B19 TiPt [No. 51]
functional: r2SCAN meta-GGA
remark: the magnetic order is undecided
maximum local moment m_max: 0.33 μ_B
net magnetization: 0.00 T
spin polarization ratio at the Fermi energy (absolute value): 0.0 %
energy gain of the FM state over the most stable alternative spin configuration: -3 meV per magnetic atom

Th2N2I [No. 139]
functional: r2SCAN meta-GGA
maximum local moment m_max: 0.09 μ_B
net magnetization: 0.10 T
spin polarization ratio at the Fermi energy (absolute value): 70 %
energy gain of the FM state over the most stable alternative spin configuration: 81 meV per magnetic atom

Li3MnOF3 [No. 129]
functional: r2SCAN meta-GGA
maximum local moment m_max: 4.05 μ_B
net magnetization: 0.00 T
energy gain of the FM state over the most stable alternative spin configuration: -119 meV per magnetic atom

KCuOF2 [No. 123]
functional: r2SCAN meta-GGA
maximum local moment m_max: 0.58 μ_B
net magnetization: 0.25 T
spin polarization ratio at the Fermi energy (absolute value): 66 %
energy gain of the FM state over the most stable alternative spin configuration: 23 meV per magnetic atom

Mn2Ga2S5 [No. 164]
functional: r²SCAN+rVV10
maximum local moment m_max: 4.26 μ_B
net magnetization: 0.00 T
energy gain of the FM state over the most stable alternative spin configuration: -61 meV per magnetic atom

NaEuPt6B2 [P6/mmm]
functional: r2SCAN meta-GGA
remark: the magnetic order is undecided
maximum local moment m_max: 6.64 μ_B
net magnetization: 0.00 T
spin polarization ratio at the Fermi energy (absolute value): 0.0 %
energy gain of the FM state over the most stable alternative spin configuration: -3 meV per magnetic atom

Li2FeInO4 [No. 6]
functional: r2SCAN meta-GGA
maximum local moment m_max: 3.65 μ_B
net magnetization: 0.00 T
energy gain of the FM state over the most stable alternative spin configuration: -168 meV per magnetic atom

MnPt2 [No. 71]
functional: DFT (PBE)
maximum local moment m_max: 3.51 μ_B
net magnetization: 0.00 T
spin polarization ratio at the Fermi energy (absolute value): 0.0 %
energy gain of the FM state over the most stable alternative spin configuration: -211 meV per magnetic atom

TlFe3Te3 [No. 11]
functional: r²SCAN+rVV10
maximum local moment m_max: 3.01 μ_B
net magnetization: 0.00 T
spin polarization ratio at the Fermi energy (absolute value): 0.0 %
energy gain of the FM state over the most stable alternative spin configuration: -5 meV per magnetic atom

Ti6RuAs [Pm-3]
functional: r2SCAN meta-GGA
remark: the magnetic order is undecided
maximum local moment m_max: 0.10 μ_B
net magnetization: 0.08 T
spin polarization ratio at the Fermi energy (absolute value): 13 %
energy gain of the FM state over the most stable alternative spin configuration: 0.0 meV per magnetic atom

CrOsAs4 [No. 10]
functional: r2SCAN meta-GGA
maximum local moment m_max: 2.48 μ_B
net magnetization: 0.00 T
energy gain of the FM state over the most stable alternative spin configuration: -213 meV per magnetic atom

Ti3AuN [No. 221]
functional: r²SCAN+rVV10
maximum local moment m_max: 0.25 μ_B
net magnetization: 0.20 T
spin polarization ratio at the Fermi energy (absolute value): 64 %
energy gain of the FM state over the most stable alternative spin configuration: 8 meV per magnetic atom

Tl2Ni2Te3 [No. 139]
functional: r²SCAN+rVV10
remark: the magnetic order is undecided
maximum local moment m_max: 0.58 μ_B
net magnetization: 0.00 T
spin polarization ratio at the Fermi energy (absolute value): 0.0 %
energy gain of the FM state over the most stable alternative spin configuration: -2 meV per magnetic atom

HfWSi [No. 216]
functional: r2SCAN meta-GGA
remark: the magnetic order is undecided
maximum local moment m_max: 0.18 μ_B
net magnetization: 0.09 T
spin polarization ratio at the Fermi energy (absolute value): 5 %
energy gain of the FM state over the most stable alternative spin configuration: 3 meV per magnetic atom

gamma′-tetrairon nitride
functional: r2SCAN meta-GGA
maximum local moment m_max: 3.12 μ_B
net magnetization: 2.33 T
spin polarization ratio at the Fermi energy (absolute value): 60 %
energy gain of the FM state over the most stable alternative spin configuration: 105 meV per magnetic atom
observed: ordered moment = 2.98 μB (for Fe, at the cube corner, the larger of two, by neutron diffraction), saturation magnetisation = 1.75 T (293 K)

BaNi2S2 [No. 139]
functional: r2SCAN meta-GGA
remark: the magnetic order is undecided
maximum local moment m_max: 0.92 μ_B
net magnetization: 0.26 T
spin polarization ratio at the Fermi energy (absolute value): 100 %
energy gain of the FM state over the most stable alternative spin configuration: 1 meV per magnetic atom